Computed values

1. Sr2NbSnO6 (space group I4/m): DFT (PBEsol) volume per atom 13.7 A^3/atom
2. tetragonal SRO (space group I4/mcm): PW91 average DOS within approximately ±0.2 eV of the Fermi level 0.491 states/eV per atom, spin polarization P close to the Fermi level -23.43 %, largest atomic spin magnetic moment 1.085 Bohr magnetons; vs experimental value: SrRuO3 (Pnma): ordered moment 1.4 μB (for Ru, neutron powder diffraction)
3. monoclinic Ge8 S2 Se5 Te1 (space group Pm), ε_[100] = -2%, uniaxial: HSE06@PBE calculated minimum direct energy gap 0.950 eV
4. Hf2S2SeTe, sheet, +1.2% biaxial strain in its plane: DFT (PBEsol) average nearest-neighbor distance ⟨d_NN⟩ 2.609 Å, thickness excluding van der Waals radii 3.228 Å, d_min(S–first shell) 2.519 Å, maximum first-shell S–neighbour separation r_max 2.542 Å
5. monoclinic Mo4 S3 Se5 (space group Pm), +1% uniaxial deformation along [100], cell otherwise fixed: PBE+D3(BJ) hole effective mass (harmonic mean over directions) 0.844 m₀, strain energy per atom 1.031 meV per atom, longitudinal stress in uniaxial tension (+) or compression (−) 1.933 GPa
6. hexagonal tin carbide (space group P6_3mc): LDA (VWN) calculated bandgap 0.91 eV
7. monoclinic Ag2 Cu1 Ni3 Sn2 (space group Pm), (010) in-plane biaxial strain of +1.5%: r2SCAN meta-GGA average DOS within approximately ±0.2 eV of the Fermi level 0.467 states/eV per atom, strain energy per atom 3.439 meV per atom, half-trace of the in-plane stress tensor (compression negative) 2.547 GPa
8. LiSbS3 (space group R3c): HSE06@PBE calculated bandgap 1.05 eV
9. orthorhombic Cd1 Pb1 Ti2 (space group Pmmm), (001) in-plane biaxial strain of -1.5%: DFT (PBE) maximum first-shell Pb–neighbour separation r_max 3.079 Å, strain component in the direction normal to (001) 1.164 %
10. InGaAl4N6 (space group Cm): HSE06@PBE calculated minimum direct energy gap 3.558 eV
11. trigonal Al3 In5 N8 (space group P3m1), (0001) in-plane biaxial strain of -1.6%: DFT (PBE) strain component in the direction normal to (0001) 0.947 %
12. tetragonal Ge2 Hf2 Ni1 Pt1 (space group P-4m2): r²SCAN+rVV10 (remark: doubtful: it includes the strain energy of another functional's geometry) enthalpy of formation -0.94 eV/atom
13. rhombohedral Co1 Ir1 Si4 (space group R-3m): DFT (PBE) average DOS within approximately ±0.2 eV of the Fermi level 0.359 states/eV per atom
14. MgGeZnO3 (space group P3m1): MACE-MPA-0 (machine-learned potential) volume per atom 13.8 A^3/atom
15. tetragonal Al1 As1 Co2 La2 (space group P4mm), (001) in-plane biaxial strain of +0.5%: DFT (PBEsol) magnetic moment 0.16 μB per atom
16. tetragonal Ag1 Cu1 Sn1 (space group I4/mmm), ε_[110] = +1%, uniaxial: PET-MAD-S 1.6 (machine-learned potential) strain energy per atom 0.267 meV per atom, longitudinal stress in uniaxial tension (+) or compression (−) 0.501 GPa